PBEsol gives ScHfN (P3m1) a cell volume per atom of 15.4 A^3/atom.

r2SCAN gives Hf2ZrC2 (C2/m) a cell volume per atom of 15.2 A^3/atom.

r²SCAN+rVV10 gives tetragonal ordered CdTe0.25S0.75 (I-42m) a cell volume per atom of 27.2 A^3/atom.

r2SCAN gives orthorhombic InAgTeS (I2_12_12_1) a cell volume per atom of 28.9 A^3/atom.

r2SCAN gives orthorhombic AlPtCa (Pnma) a cell volume per atom of 19.9 A^3/atom. In the lab, AlPtCa (Pnma) shows a volume of 19.82 Å³/atom (293 K, diffraction).

HSE06 gives Sr3Ga3SbSi2O14 (P321) a cell volume per atom of 13.2 A^3/atom.

HSEsol gives rhombohedral LaKO2 (R-3m) a cell volume per atom of 18.1 A^3/atom. In the lab, LaKO2 (R-3m) shows a volume of 18.49 Å³/atom (diffraction).

r2SCAN predicts that orthorhombic MgGe2O5 (Cmcm) has a cell volume per atom of 10.6 A^3/atom.

HSE06 gives fergusonite NbLuO4 (C2/c) a cell volume per atom of 11.9 A^3/atom.

r²SCAN+U predicts that GaV2O4 (I41/amd) has a cell volume per atom of 10.5 A^3/atom.

r2SCAN predicts that orthorhombic BiRhSr (Pnma) has a cell volume per atom of 25.2 A^3/atom.

r²SCAN+rVV10 gives tetragonal La4SbTe7 (P-4m2) a cell volume per atom of 31.6 A^3/atom.

r2SCAN predicts that tetragonal V2ThHgO8 (I-4m2) has a cell volume per atom of 14.2 A^3/atom.

r²SCAN+rVV10 predicts that chalcopyrite ZnSiAs2 has a cell volume per atom of 21.2 A^3/atom.

r²SCAN+rVV10 gives orthorhombic Hf2N2S (Immm) a cell volume per atom of 16.4 A^3/atom.

r²SCAN+rVV10 predicts that rhombohedral BiLa2Te (R-3m) has a cell volume per atom of 35.1 A^3/atom.

vdW-DF3-opt2 gives monoclinic La5N4Cl (C2/m) a cell volume per atom of 19.5 A^3/atom.

r²SCAN+rVV10 gives monoclinic MgHo4S7 (Cm) a cell volume per atom of 21.4 A^3/atom.

r²SCAN+rVV10 gives monoclinic CdP4 (P2_1/c) a cell volume per atom of 20.4 A^3/atom. In experiments on it, the volume is 20.67 Å³/atom (diffraction).

HSE06 gives Ba3(AsO4)2 (R-3m) a cell volume per atom of 15.9 A^3/atom. When Ba3(AsO4)2 (R-3m) is measured, the volume is 15.63 Å³/atom (diffraction).

r²SCAN+U gives monoclinic Mn5O8 (C2/m) a cell volume per atom of 10.5 A^3/atom. Experimentally, it has a volume of 10.42 Å³/atom (diffraction).

r²SCANh predicts that defect chalcopyrite HgGa2S4 (I-4) has a cell volume per atom of 22.8 A^3/atom. Experiment gives HgGa2S4 (I-4) a volume of 22.21 Å³/atom (diffraction).

r²SCAN+U predicts that MgTa2O6 (Pc) has a cell volume per atom of 12.0 A^3/atom. Experimentally, MgTa2O6 (P42/mnm) has a volume of 11.38 Å³/atom (diffraction).

r²SCAN+rVV10 gives monoclinic Lu2LiTe3 (C2/m) a cell volume per atom of 27.0 A^3/atom.